First-principles data

At the PBEsol level, delafossite AgInO2 (#166) shows a lattice constant a of 3.283 Å and a lattice constant c of 18.81 Å. Experimentally, AgInO2 (R-3m) has a = 3.276, c = 18.875 Å (3-layer polytype, powder X-ray diffraction).
At the PBEsol level, a H substitutional on O (next to 2 Ti) in orthorhombic perovskite BaTiO3 (5.56% H) shows a lattice constant a of 4.000 Å, a lattice constant b of 5.619 Å, a lattice constant c of 5.620 Å, a mean distance from the doped site to its 2 nearest neighbours of 2.102 Å and a change in volume per atom of -1.234 %.
At the PBE level, PbSiGe2 (R3m) shows a lattice constant a of 4.227 Å and a lattice constant c of 21.17 Å.
At the PBE level, Br substituting for Cl (next to 4 Bi, 4 Cl, 4 F and 1 Na) in NaBiF2Cl2 (P4mm) (1 in 8) shows a lattice constant a of 4.045 Å, a lattice constant c of 6.813 Å, a mean distance from the doped site to its 13 nearest neighbours of 3.192 Å and a change in volume per atom of 1.364 %.
At the PBE level, Hg substituting for Al (next to 4 N) in Ga2Al2N3As (P3m1) (1 in 8) shows a lattice constant a of 3.369 Å, a lattice constant c of 11.51 Å, a mean distance from the doped site to its 4 nearest neighbours of 2.286 Å and a change in volume per atom of 2.535 %.
According to PBE+D3(BJ), trigonal NbMoSe4 (#164) has a lattice constant a of 3.349 Å and a lattice constant c of 25.28 Å.
According to PBE, a (111)-oriented film of Ni3Fe (about 8 Å thick) has a lattice constant a of 5.008 Å, a mean distance to the nearest neighbour of 2.451 Å and a height between the outermost atoms of 6.077 Å.
At the r2SCAN level, tetragonal MgSc2Ga2 (#127) shows a lattice constant a of 7.190 Å, a lattice constant c of 3.848 Å, a density of 4.236 g/cm³, a mean distance to the nearest neighbour of 2.701 Å and a shortest distance between two atoms of 2.518 Å. Experimentally, it has a = 7.158, c = 3.917 Å (293 K, diffraction).
At the PBE+D3(BJ) level, monoclinic Bi2Sb2Se3S3 (#8) shows a lattice constant a of 6.955 Å, a lattice constant b of 4.010 Å, a lattice constant c of 18.71 Å, a density of 6.378 g/cm³, a mean distance to the nearest neighbour of 2.783 Å and a mean distance from S to its 3 nearest neighbours of 2.703 Å.
At the PBE level, orthorhombic Al3As2P (#44) shows a lattice constant a of 3.998 Å, a lattice constant b of 11.99 Å, a lattice constant c of 5.654 Å, a density of 3.206 g/cm³, a mean distance to the nearest neighbour of 2.419 Å and a mean distance from P to its 4 nearest neighbours of 2.398 Å.
According to PBE, C11b HfPd2 has a lattice constant a of 3.430 Å, a lattice constant c of 8.760 Å, a density of 12.61 g/cm³, a mean distance to the nearest neighbour of 2.806 Å and a shortest distance between two atoms of 2.806 Å. Measurements on it find a = 3.399, c = 8.658 Å (MoSi2 type).
At the PBE level, monoclinic Sb2SeTe2 (#8) shows a lattice constant a of 21.23 Å, a lattice constant b of 4.241 Å, a lattice constant c of 7.324 Å, a density of 5.857 g/cm³, a mean distance to the nearest neighbour of 2.959 Å and a β of the conventional cell of 96.64 °.
According to r2SCAN+D3(BJ), a Bi substitutional on Te in trigonal ordered MoS1.5Te0.5 (#156) (1 in 4) has a lattice constant a of 3.249 Å, a lattice constant c of 12.80 Å, a mean distance from the doped site to its 3 nearest neighbours of 2.887 Å and a change in volume per atom of 0.157 %.
According to r2SCAN+D3(BJ), Sc substituting for Mo in W3MoS8 (P-6m2) (1 in 4) has a lattice constant a of 3.193 Å, a lattice constant c of 24.61 Å, a mean distance from the doped site to its 6 nearest neighbours of 2.477 Å and a change in volume per atom of 0.863 %.
According to PBE+D3(BJ), a S substitutional on Te (site 4 of 4) in tetragonal Ni11Ge2Te4 (#99) (12.5% S) has a lattice constant a of 3.653 Å, a lattice constant c of 18.59 Å, a mean distance from the doped site to its 4 nearest neighbours of 2.202 Å and a change in volume per atom of -1.612 %.
At the PBEsol level, monoclinic NbTe2 shows a lattice constant a of 14.53 Å, a lattice constant b of 3.602 Å and a lattice constant c of 9.287 Å. When it is measured, a = 19.436, b = 3.645, c = 9.327 Å (single crystal, 295 K, single-crystal XRD, on the paper's own axes).
According to PBE+D3(BJ), orthorhombic ordered W0.5Mo0.5Te2 (#31) has a lattice constant a of 3.488 Å, a lattice constant b of 6.286 Å, a lattice constant c of 13.45 Å, a density of 8.899 g/cm³, a mean distance to the nearest neighbour of 2.740 Å and a mean spacing of the layers of 6.725 Å.
At the r2SCAN level, orthorhombic ordered WSi1.5Ge0.5 (#38) shows a lattice constant a of 4.585 Å, a lattice constant b of 4.585 Å and a lattice constant c of 7.896 Å.
According to PBEsol, orthorhombic TiNiSi (#62) has a lattice constant a of 6.092 Å, a lattice constant b of 3.627 Å and a lattice constant c of 6.952 Å. As measured, it has a = 6.148, b = 3.67, c = 7.017 Å (diffraction, on the paper's own axes).
At the r2SCAN level, orthorhombic TiTaSi4 (#38) shows a lattice constant a of 3.578 Å, a lattice constant b of 3.534 Å and a lattice constant c of 13.71 Å.
At the PBE level, rock-salt ScN (Fm-3m) shows a lattice constant a of 4.506 Å. As measured, it has a = 4.496 Å (NaCl type, 298 K).
According to PBE, Pb2ZrTiO6 (P4mm) has a lattice constant a of 3.983 Å and a lattice constant c of 9.088 Å.
According to PBE, monoclinic ordered Ba0.5Sr0.5Al4 (#12) has a lattice constant a of 6.342 Å, a lattice constant b of 11.36 Å and a lattice constant c of 6.384 Å.
According to PBE, orthorhombic Ir5CoAl6 (#65) has a lattice constant a of 4.241 Å, a lattice constant b of 12.73 Å, a lattice constant c of 5.971 Å, a density of 12.18 g/cm³, a mean distance to the nearest neighbour of 2.563 Å and a shortest distance between two atoms of 2.544 Å.
At the PBEsol level, trigonal Ta2WNb3C3N3 (#157) shows a lattice constant a of 5.175 Å and a lattice constant c of 5.459 Å.
At the PBEsol level, a 2D form of InS shows a lattice constant a of 3.844 Å and a height between the outermost atoms of 5.153 Å.
According to r2SCAN, a N substitutional on O (site 4 of 5) in orthorhombic LaP3O9 (#20) (1 in 18) has a lattice constant a of 8.678 Å, a lattice constant b of 11.29 Å, a lattice constant c of 7.498 Å, a mean distance from the doped site to its nearest neighbour of 1.603 Å and a change in volume per atom of 1.341 %.
According to r2SCAN, a Hf substitutional on Ca in CsCl-type CaTl (#221) (3.12% Hf) has a lattice constant a of 3.847 Å, a mean distance from the doped site to its 8 nearest neighbours of 3.140 Å and a change in volume per atom of -0.861 %.
According to PBE, Pd4GeSi3 (Pm) (under -3% of biaxial strain in the (010) plane (on the ordered crystal's own axes)) has a lattice constant a of 5.508 Å, a lattice constant b of 3.646 Å and a lattice constant c of 6.042 Å.
At the r2SCAN+D3(BJ) level, an As substitutional on S (site 1 of 2) in rhombohedral ordered GaSe0.5S0.5 (#160) (1 in 8) shows a lattice constant a of 3.699 Å, a lattice constant c of 46.33 Å, a mean distance from the doped site to its 3 nearest neighbours of 2.391 Å and a change in volume per atom of -0.324 %.
According to PBE, rhombohedral RuCoNi2Si8 (#166) has a lattice constant a of 3.842 Å, a lattice constant c of 38.42 Å, a density of 5.091 g/cm³, a mean distance to the nearest neighbour of 2.345 Å and a mean distance from Ni to its 8 nearest neighbours of 2.362 Å.
At the PBEsol level, a S substitutional on F (3-fold site) in orthorhombic SrF2 (#62) (1 in 16) shows a lattice constant a of 6.391 Å, a lattice constant b of 3.834 Å, a lattice constant c of 7.484 Å, a mean distance from the doped site to its 3 nearest neighbours of 2.846 Å and a change in volume per atom of 5.133 %.